Simulation summary

PbLaO (P4/nmm) / r²SCAN / cell volume per atom: 24 Å3/atom
Tl$_{4}$GeS$_{4}$ (Cc) / r2SCAN+rVV10 / cell volume per atom: 27 Å3/atom [lab value: volume 27.51 Å³/atom (diffraction)]
MoF$_{3}$ (R$\bar{3}$c) / r2SCAN+U / cell volume per atom: 14 Å3/atom [lab value: volume 14.10 Å³/atom (diffraction)]
YSc$_{2}$Rh (Pnma) / PBEsol / cell volume per atom: 22 Å3/atom
Nb$_{2}$MnB$_{2}$ (P4/mbm) / r²SCAN / cell volume per atom: 12 Å3/atom
Mn$_{2}$Pd$_{5}$Cu (I4/mmm) / r²SCAN / cell volume per atom: 14 Å3/atom
YNi$_{2}$B$_{2}$C (I4/mmm) / PBEsol / cell volume per atom: 11 Å3/atom
GaNbO4 (C2/m) / r²SCAN / cell volume per atom: 12 Å3/atom [lab value: GaNbO4 (C2): volume 12.59 Å³/atom (diffraction)]
K$_{3}$Mo$_{2}$Br$_{9}$ (P6$_{3}$/m) / r2SCAN+U+rVV10 / cell volume per atom: 31 Å3/atom [lab value: volume 30.41 Å³/atom (diffraction)]
ScTi$_{3}$N$_{4}$ (R$\bar{3}$m) / r²SCAN / cell volume per atom: 10 Å3/atom
SrSnI$_{4}$ (C2/m) / HSE06 / cell volume per atom: 49 Å3/atom
wurtzite-stannite copper zinc germanium sulfide (Pmn2₁, #31) / r2SCAN+rVV10 / cell volume per atom: 18 Å3/atom
BaAs$_{2}$ (Pc) / r²SCAN / cell volume per atom: 30 Å3/atom [lab value: volume 28.99 Å³/atom (diffraction)]
L12 Mn$_{3}$Sb (Pm$\bar{3}$m) / r²SCAN / cell volume per atom: 16 Å3/atom
Rb4BeP2 (R-3m) / r2SCAN+rVV10 / cell volume per atom: 35 Å3/atom
SrHg$_{2}$In$_{2}$ (I4/mmm) / r²SCAN / cell volume per atom: 27 Å3/atom
Ti$_{6}$C$_{2}$O (C2/m) / r²SCAN / cell volume per atom: 13 Å3/atom
YbCd (Pm$\bar{3}$m) / r²SCAN / cell volume per atom: 26 Å3/atom
Sc$_{3}$Hf$_{2}$Sb$_{3}$ (P6$_{3}$/mcm) / r²SCAN / cell volume per atom: 22 Å3/atom
Tm$_{13}$In$_{2}$ (C2/m) / r2SCAN+rVV10 / cell volume per atom: 28 Å3/atom
GeIrS (P2$_{1}$/c) / r²SCAN / cell volume per atom: 17 Å3/atom
La$_{3}$SiN (Pnma) / r²SCAN / cell volume per atom: 25 Å3/atom
TiVTc$_{2}$ (Fm$\bar{3}$m) / r²SCAN / cell volume per atom: 14 Å3/atom
Ca$_{6}$RhPt (P$\bar{3}$1c) / r²SCAN / cell volume per atom: 34 Å3/atom
Ag$_{2}$In$_{2}$SeS$_{3}$ (C2) / r2SCAN+rVV10 / cell volume per atom: 25 Å3/atom
1T'-TaTe$_{2}$ / r2SCAN+D4 / cell volume per atom: 27 Å3/atom [lab value: volume 26.32 Å³/atom (diffraction)]
A15 Nb3Os (Pm-3n) / r²SCAN / cell volume per atom: 17 Å3/atom [lab value: volume 16.79 Å³/atom (diffraction)]
Sr$_{3}$MgZn$_{3}$ (Imm2) / r²SCAN / cell volume per atom: 31 Å3/atom
CuZn3InS5 (C2221) / r2SCANh / cell volume per atom: 20 Å3/atom
Pd$_{5}$InSe (P4/mmm) / r2SCAN+rVV10 / cell volume per atom: 16 Å3/atom
La$_{3}$Cu$_{3}$Sb$_{4}$ (I$\bar{4}$3d) / r²SCAN / cell volume per atom: 24 Å3/atom
In$_{2}$Se$_{3}$ (P$\bar{3}$m1) / r2SCAN+rVV10 / cell volume per atom: 26 Å3/atom [lab value: In2Se3 (R-3m): volume 27.85 Å³/atom (diffraction)]